Computed values

When Cd2SSe (Pmc21) is calculated with PBEsol, the unit cell dimension a is 4.216 angstrom, the b-axis lattice constant is 7.306 angstrom, the cell parameter along the c axis is 6.876 angstrom, the calculated density is 5.266 g/cm3 and the mean nearest-neighbour (NN) spacing is 2.555 angstrom.
We ran PBE on orthorhombic AlGaIn2As4 (Pmm2) and found that its calculated density is 4.911 g/cm3, its mean nearest-neighbour (NN) spacing is 2.545 angstrom, its unit cell dimension a is 4.211 angstrom, its b-axis lattice constant is 8.422 angstrom, its cell parameter along the c axis is 5.970 angstrom and its ⟨dNN⟩ (As site, 4-fold coordination) is 2.583 angstrom.
We ran PBE+D3(BJ) on rhombohedral AuNa3I4 (R-3m) (remark: without LO-TO splitting) and found that its highest phonon wavenumber at q = 0 (without LO–TO splitting) is 201 cm⁻¹.
We ran HSE06 on rutile HfO2 (-2% uniaxial strain along [100]) and found that its calculated lowest direct bandgap is 5.709 eV. Experimentally, unstrained HfO2 (monoclinic, P21/c) has a smallest direct gap of 5.61 eV (powder, 300 K, diffuse reflectance).
We ran r²SCAN on orthorhombic MnLi2SeO6 (Pnn2) and found that its largest local spin magnetic moment μ_spin is 2.840 Bohr magnetons.
When half-Heusler MgAuSn (F-43m) is calculated with PBE, the lowest zone-center optical phonon frequency (negative if imaginary) is 124.8 cm⁻¹.
We ran Stillinger-Weber (force field) on zincblende GaN (+1.5% uniaxial strain along [111]) and found that its E_strained − E_unstrained is 2.477 meV/atom and its σ (uniaxial, tension positive) is 4.634 GPa.
When trigonal Al3N2Sb (P3m1) is calculated with PBE, the DOS near EF (about ±0.2 eV) is 0.202 states/eV per atom, the Drude ħω_p (rms average over x, y and z) is 5.484 eV, the ωp (basal plane) is 6.686 eV, the direction-averaged ρλ is 20.15 10⁻¹⁶ Ω m² and the product of resistivity and electron mean free path in the ab plane is 14.06 10⁻¹⁶ Ω m².
When trigonal Zn3HgMg2Te6 (P3m1) is calculated with PET-MAD-S 1.6 (machine-learned potential), the bulk modulus K is 41 GPa.
When trigonal Si6Ge5Sn (P3m1) (-2% uniaxial strain along [0001]) is calculated with PBEsol, the atomic volume is 22 Å3/atom.
We ran PET-OMat-S (machine-learned potential) on tetragonal Cu4OCl2 (I4/mmm) (at 6 GPa) and found that its atomic volume is 14 Å3/atom.
When trigonal TaSiC2 (P3m1) is calculated with PBE, the DOS near EF (about ±0.2 eV) is 0.486 states/eV per atom and the average electron speed at the Fermi level is 3.296 10⁵ m/s.
When half-Heusler NiErSb (-0.75% biaxial strain in the (001) plane) is calculated with PBEsol, the net spin moment is 0.9 μB/atom.
When TiSiO4 (P2) (+0.75% uniaxial strain along [010]) is calculated with r²SCAN, the longest Ti–X distance (X = first-shell neighbor) is 1.819 angstrom.
When a two-dimensional crystal of CuF2 is calculated with PBE+U, the IP is 9.1 eV.
When a sheet of Pt4Tl2Bi3I3 is calculated with r²SCAN, the calculated lowest direct bandgap is 1.406 eV.
When rhombohedral VAuCGe (R3m) is calculated with PBEsol, the atomic volume is 16 Å3/atom.
We ran PBEsol on WN (P63mc) and found that its atomic volume is 12 Å3/atom. In experiments on WN (P-6m2), the volume is 10.23 Å³/atom (diffraction).
When L10 CoPt (P4/mmm) is calculated with PBE, the bulk modulus K is 219 GPa.
When tetragonal TiSnPb2O6 (P4/mmm) is calculated with LDA, the calculated density is 8.993 g/cm3, the mean nearest-neighbour (NN) spacing is 2.114 angstrom, the unit cell dimension a is 3.977 angstrom, the cell parameter along the c axis is 7.904 angstrom and the ⟨dNN⟩ (Sn site, 6-fold coordination) is 2.009 angstrom.
We ran PET-OMat-S (machine-learned potential) on AsSb3 (Cm) (remark: doubtful: it includes the strain energy of another functional's geometry) and found that its ΔHf is 0.1 eV per atom.
We ran PET-OMAD-S (machine-learned potential) on inverse spinel SnMg2O4 (Imma) and found that its atomic volume is 12 Å3/atom.
We ran rev-vdW-DF2 on trigonal Sn2SSe2Te (P3m1) and found that its DOS near EF (about ±0.2 eV) is 0.478 states/eV per atom.
When CSi7 (I-42m) is calculated with PBEsol (remark: doubtful: the gap is so narrow that the bands may be inverted), the mh* (harmonic average over directions) is 0.283 m_0.